DFT results

TmCuO₂ (Pnnm, #58) | HSE06 hybrid DFT (remark: 4f levels left out) | calculated least direct gap: 3.47 eV
Cs2RbLuH6 (Amm2) | HSE06 hybrid DFT | calculated least direct gap: 3.51 eV | calculated band gap with spin-orbit coupling: 3.20 eV
monoclinic Ga₂Se₃ | HSE06 hybrid DFT | calculated least direct gap: 2.14 eV | calculated band gap with spin-orbit coupling: 2.08 eV; vs experimental value: band gap 1.98 eV (β, 300 K, electrical), band gap 1.96 eV (β, 300 K, indirect, electroabsorption)
AlSi₃As₄ (P4₃32, #212) | HSE06 hybrid DFT | calculated least direct gap: 1.97 eV | calculated band gap with spin-orbit coupling: 1.81 eV | density: 3.63 g/cm³ | energy above competing phases: 114 meV/atom
rhombohedral CuScO₂ | HSE06 hybrid DFT | calculated least direct gap: 3.65 eV; vs experimental value: optical gap 3.88 eV (3-layer polytype, powder, UV-vis absorption spectra)
SnGe₄ (I4₁/a, #88) | HSE06 hybrid DFT | calculated least direct gap: 0.30 eV | calculated band gap with spin-orbit coupling: 0.17 eV
Ca2GeSe4 (Pnma) | HSE06 hybrid DFT | calculated least direct gap: 2.87 eV | calculated band gap with spin-orbit coupling: 2.63 eV
Cs₂MgAuAs (Cmcm, #63) | r2SCAN meta-GGA | calculated least direct gap: 0.34 eV